First-principles data

[HSE06 hybrid DFT] fct CoPt (remark: doubtful: it relaxed to a cell whose proportions differ from the given one's by over 8%): volume per atom = 14.2 Å^3/atom [experimental value: volume 13.34 Å³/atom (diffraction)]
[r2SCAN meta-GGA] Pd3PtNi6 intermetallic (Cm, #8), Cm ordering, 36% unlike pairs: magnetic moment = 0.63 μB/atom
[r2SCAN meta-GGA] lanthanum nickel ruthenium germanide (LaNiRuGe2) (I-4m2, #119): electronic DOS in a window of about ±0.2 eV centered on the Fermi energy = 0.522 states/eV per atom, isotropic shear modulus μ (Hill approximation) = 65.20 GPa, E_VRH = 164.9 GPa, elastic stiffness constant C11 = 206.1 GPa, elastic stiffness constant C12 = 83.14 GPa, elastic stiffness constant C13 = 88.98 GPa
[r2SCAN+rVV10] Cs3 H1 O4 S1 (P-43m, #215), +2% uniaxial deformation along [111]: calculated band gap E_g = 2.91 eV
[r2SCAN meta-GGA] B2 CoFe (Pm-3m), +0.8% uniaxial strain along [001]: uniaxial stress (tension positive) = 1.599 GPa
[PET-OMat-S (machine-learned potential)] lanthanum indium tin germanide (La4InSnGe4) (P4/m, #83) (remark: without LO-TO splitting): highest-frequency Γ mode without LO–TO splitting = 196 cm-1
[HSE12] lanthanum nickel antimonide (La2NiSb) (Pnma, #62): calculated band gap E_g = 0.00 eV
[r2SCAN meta-GGA] VIr intermetallic (P4/mmm, #123), at the lattice parameters of VCu: elastic stiffness constant C13 = 329.8 GPa, elastic stiffness constant C33 = 539.2 GPa, elastic stiffness constant C44 = 168.3 GPa, Poisson's ratio (Hill) = 0.358, speed of sound (longitudinal, polycrystalline) = 6.320 km/s, transverse wave speed c_T in a polycrystalline solid = 2.974 km/s
[BLYP] IrCu11 intermetallic (C2/m, #12): ΔE_f = 0.02 eV/atom
[DFT (PBEsol)] Cd7 Mg1 S7 Se1 (R3m, #160): ΔE_f = -0.70 eV/atom
[DFT (PBEsol)] Ru2FeAl intermetallic (Fm-3m, #225), uudd state: calculated band gap E_g = 0.00 eV
[DFT-LDA] BaMnOsO6 (P-31m): electronic DOS in a window of about ±0.4 eV centered on the Fermi energy = 0.474 states/eV per atom, spin polarization near E_F = 26.04 %, max. atomic spin moment m_s = 2.110 μB